First-principles data

- Ba3TaTi2O9 (P4/mmm), +1% biaxial strain in the (001) plane: r2SCAN volume 13.4 Å³ per atom
- trigermanium tetranitride (I4̄3d): PBE+D3(BJ) volume 11.6 Å³ per atom
- KIF₂ (R3̄m): PBE+D3(BJ) volume 23.9 Å³ per atom
- Ba₂ScNbO₆ (Pmm2): SevenNet-0 (machine-learned potential) volume 14.7 Å³ per atom
- VFe₂Al (Fm3̄m): PBEsol volume 11.2 Å³ per atom
- Li₄Fe₄As₃Bi (P4mm), -1.6% uniaxial strain along [001]: MACE-MPA-0 (machine-learned potential) volume 15.4 Å³ per atom
- GaAlO₃ (Cm), -0.75% biaxial strain in the (100) plane: MACE-MPA-0 (machine-learned potential) volume 10.2 Å³ per atom
- In₂GaAs₃ (I4̄m2): PET-MAD-S 1.6 (machine-learned potential) volume 26.5 Å³ per atom
- Ga2AlAs3 (P3m1), -0.8% biaxial strain in the (10-10) plane: PET-OMAD-S (machine-learned potential) volume 22.5 Å³ per atom
- WP2 (Cmc21): PBE volume 14.9 Å³ per atom [measured: volume = 14.64 Å³/atom (diffraction)]
- tetragonal sodium metaniobate (P4/mbm), +1% biaxial strain in the (100) plane: PBEsol volume 12.0 Å³ per atom [measured: unstrained NaNbO3 (Pbcm): volume = 11.88 Å³/atom (diffraction)]
- demicheleite-(I) (bismuth thioiodide) (Pnma): CHGNet 0.3.0+D3(BJ) (machine-learned potential) volume 29.1 Å³ per atom [measured: volume = 29.62 Å³/atom (diffraction)]
- CaSn2ZnSe4 (P4mm), at 4 GPa: rev-vdW-DF2 volume 23.5 Å³ per atom
- Dy₂Co₃NiGe₄ (P4̄m2): PBE volume 15.9 Å³ per atom
- Rb₂LiMoF₆ (Fm3̄m): PBEsol volume 14.3 Å³ per atom
- H₂CoO₂ (P3̄m1): r2SCAN+rVV10 volume 7.6 Å³ per atom
- elemental sulfur (C2/m): PBE (remark: doubtful) volume 19.8 Å³ per atom [measured: S (Fddd): volume = 25.76 Å³/atom (298 K, diffraction)]
- HfWN₂ (P6̄m2), +1.5% biaxial strain in the (0001) plane: optB88-vdW volume 11.1 Å³ per atom
- MgZn2O3 (C2/m), C2/m order with 50% unlike pairs: rigid-ion Morse (force field) volume 9.2 Å³ per atom
- Fe₄Co₃Ni (Cmmm): PBEsol volume 11.0 Å³ per atom
- MgCaO₂ (Ama2): MACE-MPA-0 (machine-learned potential) volume 15.6 Å³ per atom
- gamma-aluminum trihydride: RPBE volume 10.0 Å³ per atom [measured: volume = 9.52 Å³/atom (293 K, diffraction)]
- Li₄In₂GaAs (R3̄m), +1.6% uniaxial strain along [11-20]: PBEsol volume 17.3 Å³ per atom
- ordered In₀.₅Al₀.₅N (R3m), at 1.5 GPa: CHGNet 0.3.0+D3(BJ) (machine-learned potential) volume 12.9 Å³ per atom